Calculated properties

O6SnSr2Ti [P4/mmm] by optB88-vdW (remark: doubtful: it includes the strain energy of another functional's geometry) => E_f -3.00 eV/atom
silicon carbide [P3m1] by HSE06 => computed direct band gap 3.907 eV [expt.: SiC (cubic, F-43m): smallest direct gap 6.0 eV (300 K)]
CN7Zr8 [C2/m] by r2SCAN (remark: doubtful: it includes the strain energy of another functional's geometry) => E_f -1.85 eV/atom
Si8V3W [Immm] by MACE-MPA-0 (machine-learned potential) => E_f -0.41 eV/atom
BST50 [P4/mmm] by PET-OMat-S (machine-learned potential) (remark: doubtful: the cells may differ in a second way, such as a distortion that only some of them made, so their differences needn't come from the stated change) => volume per atom 12.7 Å³ per atom
Cd2SeTe2Zn [Imm2], +1% isotropic strain within the (100) plane by Stillinger-Weber (force field) => volume per atom 30.2 Å³ per atom
BiCdLi [P4/nmm] by PBEsol => second-order elastic constant C33 46.84 GPa, second-order elastic constant C44 13.12 GPa, ν_VRH 0.329, longitudinal sound velocity vl (polycrystalline) 2.783 km s⁻¹, shear sound speed (polycrystalline) 1.405 km s⁻¹, elastic Debye temperature θD 165.3 K
In2O2ClBr [Pmm2] by r2SCAN+rVV10 (remark: doubtful: it includes the strain energy of another functional's geometry) => E_f -1.67 eV/atom
CoZnO2 [P3m1] by PBEsol => E_f -1.01 eV/atom
Ba2O9Sn3Sr [P4/mmm] by SevenNet-l3i5+D3(BJ) (machine-learned potential) => E_f -2.31 eV/atom
2H-tungsten diselenide, -3% isotropic strain within the (0001) plane by GLLB-SC => electron band mass 0.38 m_e
Al5CuMoW [P4/mmm] by PBE => volume per atom 14.8 Å³ per atom
CoNiO2 [P4/mmm] by r2SCAN (remark: not the ground state) => net magnetic moment μ 1.20 μB per atom
alpha-Sn [Fd-3m], at 3 GPa by CHGNet 0.3.0 (machine-learned potential) => volume per atom 34.1 Å³ per atom [expt.: Sn (Fd-3m) at ambient pressure: volume 34.19 Å³/atom (diffraction)]
Au2In5Sb7 [R3m] by PBEsol => average DOS within approximately ±0.4 eV of the Fermi level 0.303 states/eV per atom
fcc erbium, uniaxial strain ∥ [001]: -0.8% by r2SCAN+D4 => average DOS within approximately ±0.2 eV of the Fermi level 4.955 states/eV per atom, spin polarization around the Fermi energy -71.38 %, maximum site-projected spin moment 2.679 μ_B [expt.: unstrained Er (phase not stated): ordered moment 9 μB (for Er, 4.2 K, neutron diffraction)]